[GGA-PBEsol] GaInSeTe [Ima2], (001) biaxial strain, ε = +2%: strain energy = 3.989 meV atom⁻¹, average in-plane stress (tensile positive) = 1.214 GPa
[GGA-PBEsol] PbSiGe2 [P-4m2], at the lattice parameters of SnSiGe2 (remark: doubtful: differences from other cells or methods may come from unequal k-meshes, smearings or other settings): GH = 28.07 GPa, Hill-averaged Young's modulus = 74.22 GPa, elastic tensor component C11 = 111.9 GPa, elastic tensor component C12 = 42.74 GPa, elastic tensor component C13 = 55.41 GPa, elastic tensor component C33 = 94.22 GPa
[PET-OMat-S (machine-learned potential)] Ga5Li18Si3 [P3m1]: enthalpy of formation = -0.25 eV atom⁻¹
[GGA-PBEsol] CrPdO2 [C2/m]: total magnetic moment per atom = 0.00 μB per atom
[GGA-PBE] NiFe [R-3m]: average volume per atom = 11.3 Å^3/atom [lab value: NiFe (P4/mmm): volume 11.49 Å³/atom (diffraction)]
[GGA-PBEsol] TiHf2NbO8 [Cmmm]: longest center-to-vertex distance in the Hf coordination polyhedron = 2.081 Å
[GGA-PBEsol] WS3 [P6/mmm]: density of states within about 0.4 eV of the Fermi energy = 0.518 states/eV per atom, GH = 41.60 GPa, Hill-averaged Young's modulus = 106.0 GPa, elastic tensor component C11 = 163.3 GPa, elastic tensor component C12 = 38.33 GPa, elastic tensor component C13 = 22.10 GPa
[GGA-PBE] GaInSc2O6 [R3], (0001) biaxial strain, ε = +0.5%: computed band gap = 3.06 eV
[PBE+D3(BJ)] W2Nb2SSe7 [Pm], (001) biaxial strain, ε = +2%: longest center-to-vertex distance in the Se coordination polyhedron = 2.621 Å, out-of-plane strain ε⊥ for the (001) orientation = -0.804 %
[SevenNet-0 (machine-learned potential)] Al5CuNi3Ru [P4mm]: bulk elastic modulus = 150 GPa
[GGA-PBE] GeSiN2O [Cm]: computed band gap = 3.41 eV
[LDA] TiWN2 [R-3m], at 1.5 GPa: computed band gap = 0.00 eV
[HSE06] rutile SnO2 [P42/mnm]: computed band gap = 2.43 eV [lab value: band gap 3.7 eV (rutile)]
[PBE0@PBE] ordered In0.5Al0.5N [P-6m2]: computed minimum direct energy gap = 3.230 eV [lab value: In0.5Al0.5N (alloy, wurtzite, P63mc): optical gap 2.56 eV (film, sputtered on sapphire, degenerate n-type 10^20-10^21 cm-3, Burstein-Moss shifted)]
[MACE-MPA-0 (machine-learned potential)] In3GaAl3As7 [R3m]: elastic tensor component C44 = 21.35 GPa
[GGA-PBE] BiTlSe2 [R-3m]: computed band gap = 0.24 eV
[GGA-PBEsol] Pb2HfTiO6 [P4/mmm], at 3 GPa: average volume per atom = 12.8 Å^3/atom
[MACE-MPA-0 (machine-learned potential)] Ti2YKO6 [P4/mmm]: enthalpy of formation = -3.12 eV atom⁻¹
[rigid-ion Morse (force field)] orthorhombic tridymite (SiO2) [C2221]: average volume per atom = 15.2 Å^3/atom [lab value: volume 15.08 Å³/atom (diffraction)]
[LDA] WCa3O6 [R-3], (0001) biaxial strain, ε = +2%: computed minimum direct energy gap = 3.214 eV
[GGA-PBE] cubic perovskite HgCsF3: enthalpy of formation = -1.99 eV atom⁻¹
[GGA-PBEsol] layered perovskite RuSr2O4 [I4/mmm]: a-axis length = 3.831 Å, unit-cell parameter c = 12.69 Å, density = 6.068 g cm⁻³, mean nearest-neighbour (NN) spacing = 2.099 Å, shortest center-to-vertex distance in the Sr coordination polyhedron = 2.408 Å, longest center-to-vertex distance in the Sr coordination polyhedron = 2.716 Å [lab value: a = 3.873, c = 12.732 Å (diffraction), density 5.911 g/cm³ (K2NiF4 type)]
[rigid-ion Morse (force field)] alpha-LiAlO2 [R-3m], +1% biaxial strain in the (0001) plane: strain energy = 2.530 meV atom⁻¹, average in-plane stress (tensile positive) = 5.016 GPa
[GFN1-xTB (tight binding)] AlB3N4 [P-4m2] (remark: doubtful): reciprocal of the direction-averaged inverse hole effective mass = 1.509 m₀
[MS2] SbGaB2N4 [Amm2]: average volume per atom = 9.7 Å^3/atom
[vdW-DF2] Ga2Y [P6/mmm]: density of states within about 0.2 eV of the Fermi energy = 0.429 states/eV per atom, ⟨vF⟩ = 5.935 10⁵ m/s
[r²SCAN] In6Sb5N [P31m], -1.2% biaxial strain in the (0001) plane: average volume per atom = 30.4 Å^3/atom
[GGA-PBE] VTaO4 [P21/c]: density of states within about 0.4 eV of the Fermi energy = 0.335 states/eV per atom, spin polarization near the Fermi level = 96.85 %, maximum local spin moment = 1.438 μB
[HSEsol] LaSb5O12 [R-3m], +2.4% biaxial strain in the (0001) plane, other dimensions held: computed minimum direct energy gap = 4.349 eV
[GGA-PBE] Hf4S5Se3, sheet: IP = 5.83 eV
[GGA-PBEsol] ordered Sn0.25Si0.75 [P-4m2]: lowest zone-center optical phonon frequency (negative if imaginary) = 90.99 cm^-1
[LDA] EuZnSiSe4 [Ama2], +0.5% biaxial strain in the (010) plane: total magnetic moment per atom = 1.00 μB per atom